Simulation summary

Calculations on β-CuI (P6$_3$mc) with PET-OMAD-S (machine-learned potential) yield a stiffness matrix element C44 of 13.32 GPa, a Poisson's ratio (Hill) of 0.356, a longitudinal sound speed in the polycrystalline material of 3.399 km/s, a polycrystalline shear wave velocity of 1.609 km/s and a θ$_D$ from the mean sound velocity of 181.0 K. Experiment gives CuI (zincblende, F-43m) a longitudinal speed of sound of 2.797 km/s (single crystal, 300 K, Hill average of single-crystal constants, ultrasonic pulse) and a Debye temperature of 181 K.
Calculations on ZnAl2Te4 (I-4) with PET-OMAD-S (machine-learned potential) yield a stiffness matrix element C44 of 27.84 GPa, a Poisson's ratio (Hill) of 0.241, a longitudinal sound speed in the polycrystalline material of 3.449 km/s, a polycrystalline shear wave velocity of 2.014 km/s and a θ$_D$ from the mean sound velocity of 214.4 K.
With PBEsol, we obtain for tetragonal PdO (P4$_2$/mmc) (at 15 GPa) a stiffness matrix element C44 of 16.44 GPa, a Poisson's ratio (Hill) of 0.446, a longitudinal sound speed in the polycrystalline material of 5.678 km/s, a polycrystalline shear wave velocity of 1.769 km/s and a θ$_D$ from the mean sound velocity of 266.4 K.
With PET-OMat-S (machine-learned potential), we obtain for CuAl (P6$_3$/mmc) a stiffness matrix element C44 of 36.84 GPa, a Poisson's ratio (Hill) of 0.346, a longitudinal sound speed in the polycrystalline material of 5.341 km/s, a polycrystalline shear wave velocity of 2.590 km/s and a θ$_D$ from the mean sound velocity of 363.2 K.
With PET-OMAD-S (machine-learned potential), we obtain for InN a stiffness matrix element C44 of 44.32 GPa, a Poisson's ratio (Hill) of 0.329, a Vickers hardness predicted by an empirical model of 7.544 GPa, a longitudinal sound speed in the polycrystalline material of 5.338 km/s, a polycrystalline shear wave velocity of 2.693 km/s and a θ$_D$ from the mean sound velocity of 360.4 K. When InN (P63mc) is measured, the Knoop hardness is 1140 kgf/mm², or 11.18 GPa (wurtzite) and the Debye temperature is 660 K (298 K). When InN (P63mc) is measured, the C44 is 55 GPa (film, grazing-incidence inelastic x-ray scattering).
With PET-OMat-S (machine-learned potential), we obtain for TiNbN (P3m1) a stiffness matrix element C44 of 62.54 GPa, a Poisson's ratio (Hill) of 0.321, a longitudinal sound speed in the polycrystalline material of 6.961 km/s, a polycrystalline shear wave velocity of 3.578 km/s and a θ$_D$ from the mean sound velocity of 505.1 K.
Calculations on Pb$_2$CdTe$_3$ (P-3m1) with PBEsol yield a stiffness matrix element C44 of 24.90 GPa, a Poisson's ratio (Hill) of 0.323, a longitudinal sound speed in the polycrystalline material of 3.027 km/s, a polycrystalline shear wave velocity of 1.548 km/s and a θ$_D$ from the mean sound velocity of 164.0 K.
Calculations on Si$_2$GeSn (P-4m2) with PBEsol yield a stiffness matrix element C44 of 55.57 GPa, a Poisson's ratio (Hill) of 0.231, a Vickers hardness predicted by an empirical model of 6.864 GPa, a longitudinal sound speed in the polycrystalline material of 5.515 km/s, a polycrystalline shear wave velocity of 3.261 km/s and a θ$_D$ from the mean sound velocity of 372.7 K.
Calculations on zincblende ZnS (F-43m) with PBEsol yield a stiffness matrix element C44 of 48.40 GPa, a Poisson's ratio (Hill) of 0.311, a longitudinal sound speed in the polycrystalline material of 5.462 km/s, a polycrystalline shear wave velocity of 2.859 km/s and a θ$_D$ from the mean sound velocity of 355.9 K. Experimentally, it has a C44 of 46.1 GPa (at room temperature, on a single crystal), a Poisson's ratio of 0.29 (sphalerite, CVD material), a longitudinal speed of sound of 5.51 km/s (β), a transverse speed of sound of 2.56 km/s (sphalerite, mean value for mineral) and a Debye temperature of 315 K (zincblende).
With PET-MAD-S 1.6 (machine-learned potential), we obtain for Sr2AsBr (R-3m) a stiffness matrix element C44 of 19.61 GPa, a Poisson's ratio (Hill) of 0.232, a longitudinal sound speed in the polycrystalline material of 3.692 km/s, a polycrystalline shear wave velocity of 2.182 km/s and a θ$_D$ from the mean sound velocity of 224.3 K.
With PBE, we obtain for B1 ScSe a stiffness matrix element C44 of 22.61 GPa, a Poisson's ratio (Hill) of 0.291, a longitudinal sound speed in the polycrystalline material of 5.201 km/s, a polycrystalline shear wave velocity of 2.823 km/s and a θ$_D$ from the mean sound velocity of 342.8 K.
Calculations on CsCl-type YAu with PBEsol yield a stiffness matrix element C44 of 37.60 GPa, a Poisson's ratio (Hill) of 0.348, a longitudinal sound speed in the polycrystalline material of 3.627 km/s, a polycrystalline shear wave velocity of 1.752 km/s and a θ$_D$ from the mean sound velocity of 208.3 K.